[r2SCAN] Cu2ScSnSe4 (space group Pm, #6), NM calculation: volume = 22.5 Å³ per atom
[r2SCANh] Ba2BiSbO6 (space group R-3, #148): volume = 15.6 Å³ per atom; vs experiment: volume 15.66 Å³/atom (diffraction)
[r2SCAN+U] K2AgMnCl6 (space group I4/m, #87): volume = 25.1 Å³ per atom
[PBE] Cs2CrO4 (cesium chromate) (space group C2/m, #12): volume = 22.9 Å³ per atom; vs experiment: Cs2CrO4 (Pnma): volume 20.71 Å³/atom (diffraction)
[r2SCAN+rVV10] KLaO2 (space group R-3m): volume = 18.3 Å³ per atom; vs experiment: volume 18.49 Å³/atom (diffraction)
[r2SCAN+rVV10] LiTl4Cl5 (space group P4/m, #83): volume = 26.5 Å³ per atom
[r2SCAN] ordered Sr0.5Ca0.5AuGe (space group P-6m2, #187): volume = 22.6 Å³ per atom
[r2SCAN] MgTi2O2(AsO4)2 (space group P2_1/c, #14): volume = 12.5 Å³ per atom